HSE06@PBE gives MgZn3O4 [Cc] (-3% biaxial strain in the (001) plane, other dimensions held) a calculated bandgap energy of 3.31 eV. Experimentally, MgZn3O4 (alloy, P63mc) has a band gap of 3.83 eV (film, optical absorption).